Formula & Space group & System & Theory & Remark & Highest zone-center phonon frequency [cm-1] & expt. \\
\hline
trigonal GeSi$_{2}$ & P$\bar{3}$m1, #164 & +2% (0001) biaxial strain, out-of-plane dimension fixed & DFT-LDA & without LO-TO splitting & 489 & - \\
3C-SiC & F-43m & - & PBEsol+D3(BJ) & without LO-TO splitting & 804 & highest zone-centre phonon 797.5 cm⁻¹ (3C (zinc blende), 292 K, FTIR reflectance) \\
zincblende magnesium sulfide & - & uniaxially strained by +1.5% along [111] & SevenNet-0+D3(BJ) (machine-learned potential) & without LO-TO splitting & 307 & unstrained MgS (Fm-3m): highest zone-centre phonon 240 cm⁻¹ (infrared spectroscopy) \\
tetragonal CuBa$_{2}$HgO$_{4}$ & P4/mmm, #123 & - & DFT-LDA & without LO-TO splitting & 630 & - \\
trigonal SnSi$_{5}$ & P3m1, #156 & - & GFN1-xTB (tight binding) & without LO-TO splitting & 466 & - \\
rutile tin dioxide & P4$_{2}$/mnm, #136 & uniaxially strained by +1.5% along [001] & DFT (PBEsol) & without LO-TO splitting & 730 & unstrained SnO2 (rutile, P42/mnm): highest zone-centre phonon 779.5 cm⁻¹ (powder, 80 K, Raman spectroscopy) \\
B2 RuTi & Pm$\bar{3}$m, #221 & under 4.5 GPa pressure & MACE-MPA-0 (machine-learned potential) & without LO-TO splitting & 219 & - \\
monoclinic Pt$_{2}$Ti$_{2}$S$_{7}$Se & Cm, #8 & - & PET-OMat-S (machine-learned potential) & without LO-TO splitting & 407 & - \\
niobium disulfide (NbS$_{2}$) & - & atomically thin sheet & DFT (PBE) & without LO-TO splitting & 391 & - \\
indium monotelluride (InTe) & - & atomically thin sheet & DFT (PBE) & without LO-TO splitting & 195 & - \\
gallium nitride (GaN) & - & - & DFT (PBE) & without LO-TO splitting & 653 & highest zone-centre phonon 692 cm⁻¹ (300 K, inelastic x-ray scattering) \\
orthorhombic ReVTi & Imma, #74 & - & PET-OMAD-S (machine-learned potential) & without LO-TO splitting & 396 & - \\